Calculated properties

monoclinic GaB₃N₂As₂ (Cm, No. 8) | GFN1-xTB (tight binding) | lowest optical phonon at the zone centre (negative if imaginary): -101.3 cm⁻¹
trigonal WMoS₃Se (P3m1, No. 156) | GGA-PBEsol | hole mass (harmonic mean over directions): 0.769 m_e
rhombohedral InAlTe₂ (R3̄m, No. 166), uniaxial strain ∥ [112̄0]: -1.2% | GGA-PBE | mean transverse strain: 0.436 %
cubic Pt₇Li (Fm3̄m, No. 225) | GGA-PBEsol | density: 19.56 g/cm³ | mean distance to the nearest neighbour: 2.741 Å | lattice constant a: 7.753 Å | mean distance from the Li site to its 12 nearest neighbours: 2.741 Å; vs expt.: a = 7.725 Å (diffraction)
orthorhombic Pb₂SSe (Pmm2, No. 25), uniaxial strain ∥ [010]: +0.5% | PET-OMAD-S (machine-learned potential) (remark: doubtful) | energy relative to the unstrained cell: 0.261 meV/atom | uniaxial stress, positive in tension: 0.612 GPa
orthorhombic barium stannate (Imma, No. 74), relaxed from Pnma | PBE0@PBE | calculated band gap: 3.31 eV; vs expt.: BaSnO3 (cubic perovskite, Pm-3m): band gap 2.99 eV (single crystal, 297 K, indirect, optical transmission)
pyrochlore yttrium hafnate (Fd3̄m, No. 227), uniaxial strain ∥ [001]: +1% | r²SCAN | density: 7.522 g/cm³ | mean distance to the nearest neighbour: 2.116 Å | shortest distance from O to its first shell of neighbours: 2.059 Å | longest distance from O to its first shell of neighbours: 2.263 Å | mean transverse strain: -0.249 %
tetragonal KLaScTaO₆ (P4mm, No. 99) | r2SCAN+rVV10 (remark: doubtful: it includes the strain energy of another functional's geometry) | energy of formation: -3.43 eV/atom
monoclinic TiMoNi₂Si₄ (P2/m, No. 10) | r²SCAN (remark: doubtful: it includes the strain energy of another functional's geometry) | energy of formation: -0.37 eV/atom
tetragonal ThPt₂Ge₂ (P4/nmm, No. 129), biaxially strained by +2% in the (001) plane | AM05 | calculated band gap: 0.00 eV
Y3CF5 (P-62m), at 6 GPa | r²SCAN | volume: 13.4 Å³/atom
tetragonal Sr₂SnNbO₆ (P4/mmm, No. 123) | GGA-PBEsol | volume: 13.4 Å³/atom
hexagonal CoBN₂ (P6̄m2, No. 187) | rev-vdW-DF2 | density: 3.766 g/cm³ | mean distance to the nearest neighbour: 1.629 Å | lattice constant a: 2.822 Å | lattice constant c: 6.250 Å | mean distance from the Co site to its 3 nearest neighbours: 1.629 Å
hexagonal Pd₃Ni₃GeSi₂ (P6̄, No. 174) | PET-OMat-S (machine-learned potential) | energy of formation: -0.57 eV/atom
orthorhombic tungsten dioxydibromide (Pmma, No. 51), uniaxial ε_[100] = +1%, ε⊥ = 0 | rev-vdW-DF2 | mean distance to the nearest neighbour: 2.090 Å | shortest distance from O to its first shell of neighbours: 1.790 Å | longest distance from O to its first shell of neighbours: 1.914 Å
BiSbTe₃, two-dimensional crystal, +3.2% in-plane biaxial strain | HSEsol (remark: doubtful) | ionization energy: 5.74 eV
Ba2CeWS6 (P4/mmm) | r2SCAN+rVV10 (remark: doubtful) | density of states within about 0.2 eV of the Fermi level: 0.464 states/eV per atom
monoclinic lanthanum lutetium oxide (P2₁/m, No. 11) | HSE06@PBE | calculated band gap: 5.88 eV; vs expt.: LaLuO3 (Pnma): optical gap 5.6 eV (at an unstated temperature, on a single crystal)
orthorhombic CdCoAl₄ (Pmma, No. 51) | MACE-MPA-0 (machine-learned potential) | energy of formation: -0.18 eV/atom
orthorhombic Mn₅FeSn₂ (Amm2, No. 38), under 15 GPa pressure | r²SCAN (remark: doubtful) | density of states within about 0.2 eV of the Fermi level: 0.694 states/eV per atom | spin polarisation near the Fermi level: 11.62 %
Ge3Si7 (Cm), -2.4% uniaxial strain along [010], other dimensions held | RPBE | calculated band gap: 0.30 eV; vs expt.: Si0.7Ge0.3 (alloy, amorphous): optical gap 1.5 eV (film, hydrogenated (a-SiGe:H), Tauc plot)
cubic Na₄Br₃Cl (Pm3̄m, No. 221) | GGA-PBEsol | lowest optical phonon at the zone centre (negative if imaginary): 54.37 cm⁻¹ | mean electronic relative permittivity: 2.840 | long-wavelength refractive index (mean over directions): 1.685 | birefringence (extraordinary less ordinary index): 0.000
rhombohedral W₃CP₂ (R32, No. 155), lattice parameters set to Ta₃CP₂ values | GGA-PBEsol | mean distance to the nearest neighbour: 2.406 Å | mean distance from the W site to its 6 nearest neighbours: 2.442 Å
monoclinic HfVS₄ (P2₁/m, No. 11) | GGA-PBEsol | lowest optical phonon at the zone centre (negative if imaginary): 51.89 cm⁻¹
L12 Fe₃Pt | WC | net moment: 1.99 μB/atom; vs expt.: saturation moment per atom 2.2 μB (Cu3Au (L1_2) type, ordered, extrapolated to 0 K, magnetization)
orthorhombic LaYAl₂O₆ (Imm2, No. 44) | HSE | calculated smallest direct gap: 5.753 eV
cubic SrTiO3 (Pm-3m), +2.4% uniaxial strain along [111] | SevenNet-l3i5+D3(BJ) (machine-learned potential) | energy relative to the unstrained cell: 5.320 meV/atom | uniaxial stress, positive in tension: 5.887 GPa
monoclinic PbGeSSe (Pm, No. 6) | rev-vdW-DF2 | mean distance from the Pb site to its 3 nearest neighbours: 2.927 Å
trigonal selenium (P3₁21, No. 152), biaxially strained by +4.5% in the (0001) plane | PET-OMAD-S+D3(BJ) (machine-learned potential) | volume: 23.5 Å³/atom; vs expt.: unstrained Se (P3121): volume 26.10 Å³/atom (diffraction)
trigonal Nb₂CN (P3m1, No. 156), biaxially strained by -1.5% in the (0001) plane | GGA-PBEsol | density of states within about 0.2 eV of the Fermi level: 0.629 states/eV per atom | mean in-plane stress, positive in tension: -1.902 GPa
WSnS4 (Cmmm) | rSCAN (remark: doubtful: it includes the strain energy of another functional's geometry) | energy of formation: -0.33 eV/atom
Nb2WMo2 (I4/mmm) | GGA-PBEsol | density of states within about 0.2 eV of the Fermi level: 0.540 states/eV per atom